First-principles data

CdHgZn2Se4 (P-42m) / HSE06 / theoretical bandgap energy: 1.28 eV
rhombohedral CsReCl6 (R-3, no. 148) / PET-OMat-S (machine-learned potential) / modulus of rigidity (Hill average): 2.58 GPa / Hill Young's modulus EH: 6.81 GPa / single-crystal elastic constant C11: 8.54 GPa / single-crystal elastic constant C12: 3.92 GPa / single-crystal elastic constant C13: 3.72 GPa / single-crystal elastic constant C33: 19.70 GPa
tetragonal cupric oxide (CuO) (P4_2/mmc, no. 131) / HSE06 / mean density of states in a window of roughly ±0.4 eV centred on EF: 0.385 states/eV per atom
orthorhombic Ti3VRh2Pt2 (Fmmm, no. 69) / PBEsol (remark: not the ground state; doubtful) / atomic volume: 14.4 A^3/atom
Ag3CeBi2 (P-3m1) / PBEsol+SOC / total magnetic moment per atom: 0.15 μB per atom
trigonal ZnHgSe2 (P3m1, no. 156) / r2SCAN+SOC / atomic volume: 25.9 A^3/atom
tetragonal La2NiAs2 (I4/mmm, no. 139) / LDA / mean density of states in a window of roughly ±0.2 eV centred on EF: 0.329 states/eV per atom
tetragonal Sc6CuAuIn4 (I4/mmm, no. 139), +1.5% (001) biaxial strain / HSE06 / mean density of states in a window of roughly ±0.4 eV centred on EF: 0.461 states/eV per atom / strain energy per atom: 2.599 meV per atom / average in-plane stress (tensile positive): 1.351 GPa
orthorhombic SnCl3Br (Pmn2_1, no. 31), under an applied pressure of 1.5 GPa / HSE06+D3 / longest Cl bond length in the first coordination shell: 2.289 Å / relative volume variation: -17.78 %
fct CoPt / PBEsol / mean density of states in a window of roughly ±0.2 eV centred on EF: 1.106 states/eV per atom / average vF: 3.967 10⁵ m/s / spin polarisation near the Fermi level: -61.56 % / maximum local spin moment: 1.824 Bohr magnetons; vs experimental value: ordered moment = 1.7 μB (for Co, on a powder)
triclinic magnesium pyrovanadate (Mg2V2O7) (P-1, no. 2), -3% (010) biaxial strain / r2SCAN / longest O bond length in the first coordination shell: 1.812 Å / perpendicular strain ε⊥ along the (010) normal: 2.289 %
Mg2CdZn2Te5 (I-4m2) / r2SCAN / lowest zone-center optical phonon frequency (negative if imaginary): 34.14 cm^-1 / average ε∞: 6.475 / static refractive index n(0) averaged over directions: 2.545